| Compound | Symmetry | Theory | Result | experiment |
|---|---|---|---|---|
| GaHfV2N2 | P63/mmc | r2SCAN meta-GGA | total magnetic moment per atom 0.0 Bohr magnetons per atom | - |
| trigonal Be₂PoTe | P3m1, No. 156 | r2SCAN+rVV10 | ΔH_f -0.3 eV per atom | - |
| zinc-blende BePo | - | r2SCAN+rVV10 | total magnetic moment per atom 0.0 Bohr magnetons per atom | - |
| tetragonal Al₂BiAs | I4̄2d, No. 122 | r2SCAN+rVV10 | bulk modulus 60 GPa | - |
| orthorhombic Sr₂Cu₂Ga | Immm, No. 71 | r2SCAN meta-GGA | total magnetic moment per atom 0.0 Bohr magnetons per atom | - |
| Ba4SrH4(CN2)3 | P4/mbm | r2SCAN meta-GGA | bulk modulus 50 GPa | - |
| monoclinic Ag₄Hg₄V₃O₁₂(AsO₄) | P2, No. 3 | the study of doping limits (r2SCAN, against HSE06's band edges) | n-type Fermi-level pinning position below the conduction band edge 1.07 eV | - |
| orthorhombic Cs₈(N₃)₇(OH) | Pmm2, No. 25 | derived from HSE06, and from the study of self-trapping (r2SCAN, with the carrier's self-interaction removed), with any spin-orbit correction | calculated bandgap with any SOC correction, minus the depth of the hole polaron level 2.54 eV | - |
| cubic LuMg₇ | P4̄3m, No. 215 | r2SCAN meta-GGA | volume 24 Å³/atom | - |
| monoclinic NaZr₈Al₂Sn₄N₄ | Pm, No. 6 | r2SCAN meta-GGA | modulus of rigidity 37 GPa; E 96 GPa | - |
| Na11La3H8O6 | Cmmm | an estimate of Ce³⁺'s light (PBEsol ΔSCF and a learned potential's force constants) | estimated Ce³⁺ Stokes shift 0.31 eV; estimated FWHM of each of the two Ce³⁺ emission bands at 300 K 267 meV | - |
| α-quartz GeO₂ | - | r2SCAN meta-GGA | ΔH_f -1.7 eV per atom | formation enthalpy = -551 kJ/mol (hexagonal, 298 K) |